Calculated properties

Compound & Space group & System & Functional & Remark & Result & measured \\
\hline
Mn3B4 & Immm & - & HSE06 & doubtful & volume 8.6 Å³ per atom & volume 8.24 Å³/atom (diffraction) \\
orthorhombic CdMgS2 & Pmn2_1 & +2.4% [001] uniaxial strain & r²SCAN-L & - & strain energy Es 1.488 meV per atom; uniaxial stress (+ tensile, − compressive) 0.835 GPa & - \\
tetragonal MgScTa & I4mm & - & r2SCAN & - & ΔHf 0.11 eV atom⁻¹ & - \\
orthorhombic Ga3B2As5 & Imm2 & - & LDA & - & calculated band gap 0.69 eV & - \\
tetragonal LiCuH & P4/mmm & at the lattice parameters of LiPdH & r2SCAN & - & basal-plane ρλ 8.820 10⁻¹⁶ Ω m²; (ρλ)_c 11.35 10⁻¹⁶ Ω m² & - \\
BN & F-43m & -1.5% uniaxial strain along [111], other dimensions held & HSE06+BSE & - & refractive index at 589 nm including excitonic effects 2.238 & unstrained BN (cubic (zincblende), F-43m): refractive index 2.117 (at 589 nm, 300 K) \\
monoclinic Li2YRhO4 & P2/m & - & PBEsol & - & calculated band gap 1.23 eV & - \\
Si3Ge5 & Pmm2 & - & OFR2 & - & volume 21.5 Å³ per atom & - \\
trigonal Sn7Ge3PbSi & P3m1 & at p = 3 GPa & HSE06 & - & volume 29.4 Å³ per atom & - \\
orthorhombic Rb3K3Te2F2 & Fmmm & - & LDA & - & directionally averaged hole effective mass (harmonic mean) 0.576 mₑ; enthalpy of mixing ΔH_mix from the Pm-3m end members Rb3TeF and K3TeF 10.13 meV per atom & - \\
hexagonal TaWS4 & P-6m2 & - & r²SCAN+D3(BJ) & - & calculated band gap 0.00 eV & - \\
HfAuAl & F-43m & - & PBEsol & - & Voigt–Reuss–Hill shear modulus 63.84 GPa; isotropic Young's modulus in the Voigt–Reuss–Hill (VRH) scheme 165.6 GPa; elastic stiffness constant C11 202.8 GPa; elastic stiffness constant C12 102.9 GPa; elastic stiffness constant C44 75.22 GPa & - \\
tetragonal Na2InAlSe4 & I-4 & - & r2SCAN & - & static εr 7.7 & - \\
orthorhombic InGaS2 & Ima2 & - & LDA & - & volume 22.4 Å³ per atom & - \\
C15 YNi2 & - & - & PBEsol & without LO-TO splitting & top zone-centre optical mode 265 cm^-1 & - \\
trigonal KLuSe2 & P-3m1 & -1% equibiaxial strain in (10-10) & PBEsol & - & min. optical phonon freq. at Γ (imag. as negative) 82.88 cm^-1; mean high-frequency relative permittivity 5.782; directionally averaged long-wavelength refractive index 2.405 & - \\
cubic GeSi7 & P-43m & uniaxial strain ∥ [111]: +2.4%, transverse dimensions constant & r2SCAN & - & calculated min. direct gap 0.534 eV & - \\
La4Ti3O12 & R-3 & +2.25% biaxial strain in the (0001) plane & PET-OMAD-S (machine-learned potential) & doubtful: the cells may differ in a second way, such as a distortion that only some of them made, so their differences needn't come from the stated change & strain energy Es 32.91 meV per atom; average in-plane stress (tensile positive) 2.059 GPa & - \\
monoclinic Ca3Nb2O8 & C2/m & - & HSE06 & - & calculated band gap 5.67 eV & - \\
monoclinic Li4TiSnN4 & C2/m & - & r2SCAN & - & ΔHf -0.75 eV atom⁻¹ & - \\
Zn4Cu & I4/mmm & - & PBEsol & - & DOS within ~0.2 eV of EF 0.265 states/eV per atom & - \\
monoclinic MgHfAs2 & C2/m & - & HISS & - & DOS within ~0.4 eV of EF 0.085 states/eV per atom & - \\
cubic MoSnO4 & P2_13 & - & HSE06 & - & calculated band gap 3.96 eV & - \\
monoclinic SrBiS2Cl & C2/m & - & DD-r²SCANH & - & calculated min. direct gap 3.401 eV & - \\
monoclinic MnRuP4 & P2/m & at the lattice parameters of MnRuAs4 & PBEsol & - & min. optical phonon freq. at Γ (imag. as negative) 165.5 cm^-1 & - \\
tetragonal TaV3CN3 & P4mm & at the lattice parameters of TaNb3CN3 & r2SCAN & doubtful & DOS within ~0.2 eV of EF 0.451 states/eV per atom; near-EF spin polarization 18.08 %; largest atomic spin magnetic moment 1.715 μ_B & - \\
orthorhombic Al3Cu2Ni & Imma & - & PBEsol & - & density ρ 5.132 g/cm³; mean nearest-neighbor separation 2.442 angstrom; a 8.173 angstrom; lattice parameter b 8.470 angstrom; c-axis lattice parameter 4.987 angstrom; average distance from Cu to its 10 nearest neighbors 2.483 angstrom & - \\
tetragonal InVO4 & I4_1/a & - & AM05+U & - & volume 11.1 Å³ per atom & InVO4 (Cmcm): volume 13.53 Å³/atom (diffraction) \\
CsYTe2 & P-3m1 & - & PBEsol & - & directionally averaged hole effective mass (harmonic mean) 0.318 mₑ; Voigt–Reuss–Hill shear modulus 16.14 GPa; isotropic Young's modulus in the Voigt–Reuss–Hill (VRH) scheme 40.86 GPa; elastic stiffness constant C11 47.15 GPa; elastic stiffness constant C12 17.96 GPa & - \\
cubic spinel Ge3N4 & - & at p = 10 GPa & r2SCAN & - & static εr 13.8 & Ge3N4 (phase not stated): static permittivity 6.5 (film) \\
monoclinic CdZn3Se3Te & Cm & - & OFR2 & - & ΔHf -0.62 eV atom⁻¹ & - \\
InGe2Sb & I-42d & - & LDA & - & volume 28.0 Å³ per atom & - \\